Fe3NiSb3As5 (Pm, monoclinic) was studied in AM05, where its net moment equals 0.1 μB/atom. Sn2TeS (P4/mmm, tetragonal) (keeping the Pb2TeS lattice) was studied in PET-OMat-S (machine-learned potential), where its bulk modulus equals 28 GPa. Within LDA (VWN), TiSnTaS6 (P3m1, trigonal) ((0001) in-plane biaxial strain of +1%) is found to have a calculated band gap of 0.0 eV. CsLuC2O6 (C2/c, monoclinic) (uniaxially strained by +1% along [100]) was studied in PBEsol (remark: doubtful), where its hole mass (harmonic mean over directions) equals 2.607 m_e. Within PBE, Ga6Al2NP7 (Pm, monoclinic) ((100) in-plane biaxial strain of -1.6%) is found to have a hole mass (harmonic mean over directions) of 0.237 m_e, an energy relative to the unstrained cell of 6.023 meV/atom and a mean in-plane stress, positive in tension of -2.979 GPa. HgCdSeTe (I-4m2, tetragonal) was studied in PET-OMat-S (machine-learned potential), where its energy of formation equals -0.3 eV/atom. Experiment gives unstrained Sc3CoC4 (Immm) a volume of 11.11 Å³/atom (293 K, diffraction). Sc3CoC4 (Immm, orthorhombic) (uniaxially strained by -1% along [100]) was studied in LDA, where its volume equals 10 Å³/atom. Within r2SCAN+D4, zinc-blende AlAs (F-43m) (-1% uniaxial strain along [111]) is found to have an energy relative to the unstrained cell of 1.014 meV/atom and a uniaxial stress, positive in tension of -1.409 GPa. HfTi2Nb3N6 (C2/m, monoclinic) was studied in SevenNet-0 (machine-learned potential), where its shear modulus (Hill average) equals 89.94 GPa and its Young's modulus (Hill average) equals 242.6 GPa. Within PBE, Al2TaNbO8 (Cm, monoclinic) ((001) in-plane biaxial strain of +3.6%, no out-of-plane cell relaxation) is found to have a mean electron mass of 1.69 m_e. Zn2AsBr (R3m, rhombohedral) ([0001]–[1-100] shear strain: +0.75%) was studied in PET-OMat-S (machine-learned potential) (remark: doubtful: it relaxed to a cell whose proportions differ from the given one's by over 8%), where its lowest optical phonon at the zone centre (negative if imaginary) equals 38.13 cm⁻¹. A 2D form of Sb was studied in LDA, where its lowest optical phonon at the zone centre (negative if imaginary) equals 166.2 cm⁻¹. Experimentally, C (Fd-3m) has a smallest direct gap of 7.3 eV (ultraviolet reflectance with Kramers-Kronig analysis). Within GW (G0W0@LDA), cubic diamond (C) is found to have a calculated smallest direct gap of 7.423 eV. Within LDA, Ta2O5 (Cmmm, orthorhombic) ((001) in-plane biaxial strain of +1.6%, no out-of-plane cell relaxation) is found to have a mean distance to the nearest neighbour of 1.948 Å, a shortest distance from O to its first shell of neighbours of 1.923 Å and a longest distance from O to its first shell of neighbours of 2.213 Å. Within PBEsol, Co2PtNi2 (R-3m, rhombohedral) ((0001) in-plane biaxial strain of -0.8%) is found to have a density of states within about 0.2 eV of the Fermi level of 1.200 states/eV per atom, a spin polarisation near the Fermi level of -73.09 %, a largest spin moment on one atom of 1.765 μB and a mean in-plane stress, positive in tension of -4.394 GPa. MoSeTe (P-6m2) was studied in optB88-vdW, where its calculated smallest direct gap equals 0.372 eV. Within PBE, Pt3Zn3SiSn (Amm2, orthorhombic) is found to have an energy of formation of -0.3 eV/atom. Within LDA, InAlPSb (R3m) is found to have an energy of formation of -0.2 eV/atom. GeSi3O8 (C2) (+1.6% uniaxial strain along [010]) was studied in HSE06@PBE, where its calculated smallest direct gap equals 6.810 eV. Within PET-OMat-S (machine-learned potential), YSc3GaN5 (R3m, rhombohedral) is found to have an energy of formation of -1.5 eV/atom. Within PBE, PtNi3Ge4 (R3, rhombohedral) (remark: doubtful: it includes the strain energy of another functional's geometry) is found to have an energy of formation of -0.1 eV/atom. ZrTaSi2 (Immm, orthorhombic) was studied in PBEsol, where its energy of formation equals -0.5 eV/atom. GeSi2O6 (C2) (-1.2% uniaxial strain along [001]) was studied in PBEsol (remark: doubtful), where its hole mass (harmonic mean over directions) equals 3.247 m_e. Within r2SCAN+D3(BJ), TlAlNP (R3m, rhombohedral) (at 3 GPa) is found to have a volume of 17 Å³/atom. MnCoPd3Ni3 (P-4m2, tetragonal) ((001) in-plane biaxial strain of -2%) was studied in PBE, where its strain normal to the (001) plane equals 2.312 %. Within SevenNet-0 (machine-learned potential), Na2RbBiI6 (Fm-3m) is found to have a bulk modulus of 21 GPa. Within PET-MAD-S 1.6 (machine-learned potential), BaPb3 (R-3m, rhombohedral) (uniaxially strained by +1% along [0001]) is found to have an energy relative to the unstrained cell of 0.469 meV/atom and a uniaxial stress, positive in tension of 0.446 GPa. Within PET-MAD-S 1.6 (machine-learned potential), Ti3MoSi3Ge (Pm, monoclinic) (uniaxially strained by -1% along [100]) is found to have an energy relative to the unstrained cell of 0.234 meV/atom and a uniaxial stress, positive in tension of -0.707 GPa. Within PBE, KScCd2F8 (Cm) (+1.5% uniaxial strain along [010]) is found to have a lattice constant b of 4.186 Å, a lattice constant c of 6.560 Å, a density of 3.271 g/cm³, a mean distance to the nearest neighbour of 2.105 Å, a shortest distance from Sc to its first shell of neighbours of 1.925 Å and a longest distance from Sc to its first shell of neighbours of 2.106 Å. NaLi2CuTiSe4 (P-42m) (at 1 GPa) was studied in LDA, where its calculated smallest direct gap equals 1.835 eV. Within PET-OMat-S+D3(BJ) (machine-learned potential), CdHgS2 (P3m1, trigonal) (keeping the CdHgSe2 lattice) is found to have a shear modulus (Hill average) of 17.12 GPa, a Young's modulus (Hill average) of 42.82 GPa, an elastic constant C11 of 53.16 GPa, an elastic constant C12 of 20.25 GPa, an elastic constant C13 of 12.78 GPa and an elastic constant C33 of 59.66 GPa. V6SnSb (Pm-3, cubic) was studied in PBE (remark: without LO-TO splitting), where its top optical phonon equals 261 cm-1.